Simulation summary

Crystal; Space group; Case; measured; Functional; Result
α-silver gallium oxide; -; uniaxially strained by +3% along [1-100]; -; r2SCAN; "energy relative to the unstrained cell 6.847 meV/atom; uniaxial stress, positive in tension 6.112 GPa"
Ca2Au2SeTeF2; No. 99; -; -; vdW-DF; formation energy -2.0 eV per atom
LaLiZn2Al; No. 44; -; -; HSE06; density of states within about 0.2 eV of the Fermi level 0.611 states/eV per atom
manganese aluminum boride MAB phase; No. 65; uniaxially strained by +1% along [100]; unstrained Mn2AlB2 (Cmmm): ordered moment = 0.71 μB (for Mn, at 1.6 K, by neutron diffraction); r2SCAN+rVV10; "density of states within about 0.2 eV of the Fermi level 0.319 states/eV per atom; spin polarisation near the Fermi level 57.72 %; largest spin moment on one atom 0.522 μB; energy relative to the unstrained cell 0.923 meV/atom; uniaxial stress, positive in tension 3.602 GPa"